crystal	symmetry	method	E_f [eV/atom]	experiment
CuH	P63mc	r2SCAN0	0.02	formation enthalpy 21 kJ/mol (298 K, standard heat of formation)
LiAlO2	P41212	PBE+D3	-2.78	formation enthalpy -1190 kJ/mol, or -3.08 eV/atom (298 K, Kubaschewski's thermochemical tables)